DFT results

When Zn2Hg3Te5 (I-4m2) is calculated with PET-OMat-S+D3(BJ) (machine-learned potential), the lowest zone-centre optic mode frequency (negative when imaginary) is 16.40 1/cm.
When FeCo10Ni (Pmm2) is calculated with PET-OMat-S (machine-learned potential), the lowest zone-centre optic mode frequency (negative when imaginary) is 72.45 1/cm.
When V$_6$AgAu (Pm$\bar{3}$, #200) is calculated with PET-MAD-S 1.6 (machine-learned potential), the lowest zone-centre optic mode frequency (negative when imaginary) is 80.47 1/cm.
When Li2PbSi (F-43m) is calculated with PET-OMAD-S (machine-learned potential), the lowest zone-centre optic mode frequency (negative when imaginary) is 87.94 1/cm.
When SrTiIrAl (F$\bar{4}$3m, #216) is calculated with DFT (LDA), the lowest zone-centre optic mode frequency (negative when imaginary) is 126.3 1/cm.
We ran DFT-PBEsol on Pt$_3$NiGe$_4$ (Pm, #6) and found that its lowest zone-centre optic mode frequency (negative when imaginary) is 65.10 1/cm.
When SrVAlS$_4$ (P4/nbm, #125) is calculated with DFT-PBEsol, the lowest zone-centre optic mode frequency (negative when imaginary) is 53.33 1/cm.
When Na$_2$UO$_3$ (C2/m, #12) is calculated with DFT-r2SCAN (remark: doubtful), the lowest zone-centre optic mode frequency (negative when imaginary) is 74.17 1/cm.
When Mo2SSe3 (P3m1) (+3% biaxial strain in the (0001) plane) is calculated with PET-OMat-S+D3(BJ) (machine-learned potential), the lowest zone-centre optic mode frequency (negative when imaginary) is 26.72 1/cm.
We ran DFT-HSE06 on La$_2$SiO$_2$ (I4/mmm, #139) and found that its lowest zone-centre optic mode frequency (negative when imaginary) is 107.8 1/cm.
We ran DFT-r2SCAN on GeSiO$_4$ (I4$_1$md, #109) (under biaxial strain of +3% in the (001) plane) and found that its lowest zone-centre optic mode frequency (negative when imaginary) is 168.2 1/cm, its mean clamped-ion dielectric constant is 3.639, its orientationally averaged refractive index in the long-wavelength limit is 1.908 and its birefringence Δn (n$_e$ − n$_o$) is 0.053.
We ran SevenNet-0 (machine-learned potential) on LuCuO3 (Pm-3m) and found that its lowest zone-centre optic mode frequency (negative when imaginary) is -190.4 1/cm.
When Li$_6$Bi$_2$SC$_4$O$_{16}$ (Fd$\bar{3}$, #203) is calculated with DFT-PBEsol, the lowest zone-centre optic mode frequency (negative when imaginary) is -123.3 1/cm.
When CdZn$_4$Se$_3$Te$_2$ (Cm, #8) is calculated with MACE-MPA-0 (machine-learned potential), the lowest zone-centre optic mode frequency (negative when imaginary) is 34.90 1/cm.
When In$_2$BiTe (P4/mmm, #123) is calculated with HISS, the lowest zone-centre optic mode frequency (negative when imaginary) is 17.02 1/cm.
We ran PET-OMAD-S (machine-learned potential) on LaOs$_2$Cd$_2$C (P4/mmm, #123) and found that its lowest zone-centre optic mode frequency (negative when imaginary) is -47.90 1/cm.
We ran DFT-PBEsol on Nb3TiC2Ge2 (P3m1) and found that its lowest zone-centre optic mode frequency (negative when imaginary) is 99.04 1/cm.
We ran DFT-PBEsol on In$_2$BP$_2$As (I$\bar{4}$m2, #119) and found that its lowest zone-centre optic mode frequency (negative when imaginary) is 42.62 1/cm.
When Ba$_3$Sr$_3$Zn$_2$CdGe$_3$ (Imm2, #44) is calculated with PET-OMAD-S (machine-learned potential), the lowest zone-centre optic mode frequency (negative when imaginary) is 30.65 1/cm.
We ran PET-MAD-S 1.6 (machine-learned potential) on ScAgGe$_2$ (P4/nmm, #129) and found that its lowest zone-centre optic mode frequency (negative when imaginary) is 59.52 1/cm.
We ran SevenNet-0 (machine-learned potential) on FePdAl$_2$ (P4/mmm, #123) (cell parameters taken from FeNiAl$_2$) and found that its lowest zone-centre optic mode frequency (negative when imaginary) is 162.6 1/cm.
When La$_2$Pd$_6$In (P$\bar{3}$m1, #164) is calculated with DFT-PBEsol, the lowest zone-centre optic mode frequency (negative when imaginary) is 76.14 1/cm.
We ran DFT-PBEsol on HfPdAgAl (F$\bar{4}$3m, #216) and found that its lowest zone-centre optic mode frequency (negative when imaginary) is 99.92 1/cm.
When Be$_3$PbS$_4$ (P$\bar{4}$3m, #215) is calculated with PBEsol+D3(BJ), the lowest zone-centre optic mode frequency (negative when imaginary) is 85.41 1/cm.
When Nb$_2$CrMn (Fm$\bar{3}$m, #225) is calculated with DFT-HSE06, the lowest zone-centre optic mode frequency (negative when imaginary) is 239.3 1/cm.
We ran DFT-r2SCAN on barium tetragermanate (BaGe$_4$O$_9$) (P321, #150) (under biaxial strain of -1.6% in the (11$\bar{2}$0) plane) and found that its lowest zone-centre optic mode frequency (negative when imaginary) is 51.90 1/cm, its mean clamped-ion dielectric constant is 3.255 and its orientationally averaged refractive index in the long-wavelength limit is 1.804. In the lab, unstrained BaGe4O9 (P321) shows a refractive index of 1.797 (at 589 nm, in the basal plane, polarizing microscope).
We ran HSE06+D3(BJ) on C12H32N2S9 (C2) and found that its lowest zone-centre optic mode frequency (negative when imaginary) is 24.26 1/cm.
We ran DFT-HSE06 on LaGa2 (P6/mmm) (+2% uniaxial strain along [1-100], other dimensions held) and found that its lowest zone-centre optic mode frequency (negative when imaginary) is 59.62 1/cm.
We ran PET-MAD-S 1.6 (machine-learned potential) on Si3As4 (P-43m) (-4.5% uniaxial strain along [111], other dimensions held) and found that its lowest zone-centre optic mode frequency (negative when imaginary) is 96.30 1/cm.
We ran MACE-MPA-0 (machine-learned potential) on Sn2TaZrO6 (R3m) and found that its lowest zone-centre optic mode frequency (negative when imaginary) is 60.20 1/cm.
We ran PET-OMat-S (machine-learned potential) on Hf2Co2Zn (P4/mbm) and found that its lowest zone-centre optic mode frequency (negative when imaginary) is -65.26 1/cm.
We ran DFT-PBEsol on NpCo$_2$Ge$_2$ (I4/mmm, #139) and found that its lowest zone-centre optic mode frequency (negative when imaginary) is 112.1 1/cm.